First-principles data

When WC-type ZrS is calculated with PET-MAD-S 1.6 (machine-learned potential), the volume per atom is 18 A^3/atom. When ZrS (P4/nmm) is measured, the volume is 19.88 Å³/atom (diffraction).
When VTaSe$_{8}$ [P422, No. 89] is calculated with GGA-PBE, the ΔE$_{f}$ is -0.4 eV/atom.
When the TaGeC$_{2}$(10$\bar{1}$0) surface [P6$_{3}$mc, No. 186] (11.3 Å thick film) is calculated with r2SCAN+rVV10, the computed bandgap is 0.0 eV.
When the Na$_{Ca}$ defect in Cu$_{5}$Ca [P6/mmm, No. 191] (sublattice concentration 1/6) is calculated with GGA-PBEsol, the average DOS within approximately ±0.4 eV of the Fermi level is 0.372 states/eV per atom.